Computed values

## rhombohedral TaVSi2 in R-3m
PET-MAD-S 1.6 (machine-learned potential) results
shear modulus (Hill average): 70.94 GPa
Young's modulus (Hill average): 184.1 GPa
elastic constant C11: 247.6 GPa
elastic constant C12: 84.07 GPa
elastic constant C13: 127.2 GPa
elastic constant C33: 192.6 GPa

## Fe3CoMnNi in P4mm
PET-OMat-S (machine-learned potential) results
shear modulus (Hill average): 52.80 GPa
Young's modulus (Hill average): 144.2 GPa
elastic constant C11: 205.7 GPa
elastic constant C12: 176.6 GPa
elastic constant C13: 164.7 GPa
elastic constant C33: 196.0 GPa

## Nb7Mo in P4/mmm
GFN1-xTB (tight binding) results
shear modulus (Hill average): 41.99 GPa
Young's modulus (Hill average): 111.9 GPa
elastic constant C11: 156.5 GPa
elastic constant C12: 91.16 GPa
elastic constant C13: 87.96 GPa
elastic constant C33: 153.8 GPa

## tetragonal Pt5Ni4Au in P4/mmm
PET-OMat-S (machine-learned potential) results
shear modulus (Hill average): 64.61 GPa
Young's modulus (Hill average): 175.3 GPa
elastic constant C11: 326.0 GPa
elastic constant C12: 140.3 GPa
elastic constant C13: 168.8 GPa
elastic constant C33: 238.2 GPa

## Rb3K2LiAs2 in R-3m, on the lattice of Rb3K2LiSb2
PET-OMat-S+D3(BJ) (machine-learned potential) results
shear modulus (Hill average): 5.46 GPa
Young's modulus (Hill average): 13.32 GPa
elastic constant C11: 18.11 GPa
elastic constant C12: 6.03 GPa
elastic constant C13: 1.05 GPa
elastic constant C33: 19.13 GPa

## NaRuO3 in R-3c
SevenNet-l3i5 (machine-learned potential) results
remark: not the ground state
shear modulus (Hill average): 39.37 GPa
Young's modulus (Hill average): 108.3 GPa
elastic constant C11: 240.0 GPa
elastic constant C12: 130.5 GPa
elastic constant C13: 95.89 GPa
elastic constant C33: 200.7 GPa

## SrCdO2 in P4/mmm
r²SCAN results
shear modulus (Hill average): 60.54 GPa
Young's modulus (Hill average): 154.1 GPa
elastic constant C11: 186.2 GPa
elastic constant C12: 84.41 GPa
elastic constant C13: 64.23 GPa

## rhombohedral CoIn2PbO6 in R3
CHGNet 0.3.0 (machine-learned potential) results
shear modulus (Hill average): 37.65 GPa
Young's modulus (Hill average): 101.2 GPa
elastic constant C11: 183.5 GPa
elastic constant C12: 103.3 GPa
elastic constant C13: 73.98 GPa
elastic constant C33: 128.2 GPa

## tetragonal RhCo2Ir2Al5 in P4/mmm, with the lattice vectors of RhCo2Ni2Al5
MACE-MPA-0 (machine-learned potential) results
shear modulus (Hill average): 144.7 GPa
Young's modulus (Hill average): 373.4 GPa
elastic constant C11: 474.8 GPa
elastic constant C12: 207.9 GPa
elastic constant C13: 216.3 GPa
elastic constant C33: 448.5 GPa

## hexagonal ordered Si0.5Sn0.5 in P6_3mc
GFN1-xTB (tight binding) results
shear modulus (Hill average): 22.47 GPa
Young's modulus (Hill average): 60.31 GPa
elastic constant C11: 92.54 GPa
elastic constant C12: 51.46 GPa
elastic constant C13: 40.68 GPa
elastic constant C33: 122.4 GPa

## Sr4Ga3Si in Pmm2
PET-MAD-S 1.6 (machine-learned potential) results
shear modulus (Hill average): 24.14 GPa
Young's modulus (Hill average): 58.80 GPa
Poisson's ratio (Hill average): 0.218
longitudinal speed of sound in a polycrystal: 4.069 km/s
transverse speed of sound in a polycrystal: 2.444 km/s
elastic Debye temperature: 258.5 K

## tetragonal TiRu2Pt in P4/mmm
PET-OMat-S (machine-learned potential) results
shear modulus (Hill average): 122.1 GPa
Young's modulus (Hill average): 312.8 GPa
elastic constant C11: 349.2 GPa
elastic constant C12: 180.6 GPa
elastic constant C13: 183.6 GPa
elastic constant C33: 344.3 GPa

## tetragonal RuNi6Cu in P4/mmm
MACE-MPA-0 (machine-learned potential) results
shear modulus (Hill average): 91.51 GPa
Young's modulus (Hill average): 237.6 GPa
elastic constant C11: 276.5 GPa
elastic constant C12: 152.6 GPa
elastic constant C13: 160.6 GPa
elastic constant C33: 263.6 GPa

## orthorhombic Nb7W5 in Cmmm
PET-OMat-S (machine-learned potential) results
shear modulus (Hill average): 50.14 GPa
Young's modulus (Hill average): 139.6 GPa
Poisson's ratio (Hill average): 0.392
longitudinal speed of sound in a polycrystal: 4.741 km/s
transverse speed of sound in a polycrystal: 1.998 km/s
elastic Debye temperature: 260.1 K

## Ag
MACE-MPA-0 (machine-learned potential) results
shear modulus (Hill average): 26.23 GPa
Young's modulus (Hill average): 71.14 GPa
elastic constant C11: 100.3 GPa
elastic constant C12: 73.50 GPa
elastic constant C44: 40.98 GPa
Poisson's ratio (Hill average): 0.356
measured: shear modulus = 28.6 GPa, Young's modulus = 76 GPa (fcc, annealed), C11 = 124 GPa (single crystal, 300 K), C12 = 93 GPa (cubic, single crystal, 298 K, adiabatic), C44 = 46.1 GPa (A1, single crystal, 298 K, adiabatic), Poisson's ratio = 0.37 (fcc, 298 K)

## LaAlH6 in R-3m
PBEsol results
shear modulus (Hill average): 25.71 GPa
Young's modulus (Hill average): 67.83 GPa
elastic constant C11: 163.9 GPa
elastic constant C12: 29.91 GPa
elastic constant C13: 28.76 GPa
elastic constant C33: 84.98 GPa